[OFR2] Mn2OsSi [F-43m]: volume = 12 Å³ per atom
[r2SCAN+rVV10] Mg3CdSn2O6 [P4mm, No. 99]: formation energy = -1.8 eV per atom
[rev-vdW-DF2] HfZr2S6 [C2/m] (remark: doubtful): mean electron effective mass = 0.60 electron masses
[PBEsol] Zr2N2Te [Immm, No. 71], ε_biax = +2% in the (001) plane: onset of strong absorption (10 per μm) = 2.219 eV, reflectance at 589 nm = 37.68 %, refractive index at 589 nm = 4.141, extinction coefficient at 589 nm = 0.388, refractive index at 193 nm = 2.070, extinction coefficient at 193 nm = 1.817
[MACE-MPA-0 (machine-learned potential)] MnCr2SnSe6 [R3, No. 146]: formation energy = -0.4 eV per atom
[PBEsol] HoInSe2 [R-3m]: volume = 27 Å³ per atom
[rVV10] In2Cu3 [R-3m] (remark: doubtful: it relaxed to a cell whose proportions differ from the given one's by over 8%): volume = 18 Å³ per atom
[PET-OMAD-S+D3(BJ) (machine-learned potential)] C7H6N2 [P21], at 1.5 GPa: volume = 8 Å³ per atom [measured: C7H6N2 (P21) at ambient pressure: volume = 9.55 Å³/atom (110 K, diffraction)]
[rVV10] C5H4P2O3Se2 [P-1, No. 2] (remark: doubtful: the cell isn't fully relaxed): mean electron effective mass = 2.53 electron masses
[MACE-MPA-0 (machine-learned potential)] Co3Pt2Ni3 [R-3m] (remark: without LO-TO splitting): highest zone-center phonon frequency = 218 cm⁻¹
[MACE-MPA-0 (machine-learned potential)] Sc3SiSe2 [C2/m, No. 12], atomic ordering with C2/m symmetry: volume = 21 Å³ per atom
[PBEsol] Ti5Mn4Co [P4/mmm, No. 123]: density of states within about 0.2 eV of the Fermi level = 0.956 states/eV per atom
[r²SCAN] Y4CdAuZn2 [Pmm2, No. 25], ε_biax = +0.75% in the (100) plane: density of states within about 0.2 eV of the Fermi level = 0.732 states/eV per atom, energy relative to the unstrained cell = 0.781 meV/atom, mean in-plane stress, positive in tension = 0.712 GPa
[optB88-vdW] ZrTiCu [Cmmm, No. 65]: volume = 17 Å³ per atom
[MS0] Cs2SrSe2O8 [R-3m, No. 166]: volume = 18 Å³ per atom
[LDA] TlNiGaF6 [P312, No. 149]: computed band gap = 1.1 eV
[PBEsol] MoTi5ZrN7 [R3m]: volume = 10 Å³ per atom
[HSE06] Na4Cu2PSb [Amm2, No. 38]: computed band gap = 1.2 eV
[r2SCAN+rVV10] Sn3MoSe2Te6 [P3m1, No. 156]: volume = 28 Å³ per atom
[MN15-L] Y2ScInO6 [R-3, No. 148]: median energy of the optical transitions = 9.339 eV
[r²SCAN] ZnSnAs2 [Amm2, No. 38]: volume = 25 Å³ per atom [measured: ZnSnAs2 (I-42d): volume = 25.04 Å³/atom (diffraction)]
[N12] FePt2Ag [P4/mmm, No. 123]: formation energy = -0.1 eV per atom
[HSE06] RbTlSc2S4 [P-6m2, No. 187]: bulk modulus = 53 GPa
[r²SCAN] MgCd4STe4 [I-4m2]: lowest optical phonon at the zone centre (negative if imaginary) = 30.68 cm⁻¹